Calculated properties

When MoWReS5Te (Cm) is calculated with DFT-LDA, the V/N is 18.3 Å³/atom.

We ran HSE on cubic Ag₂O (silver oxide) (Fm-3m, No. 225) and found that its V/N is 15.8 Å³/atom. Experiment gives Ag2O (Pn-3m) a volume of 17.98 Å³/atom (diffraction).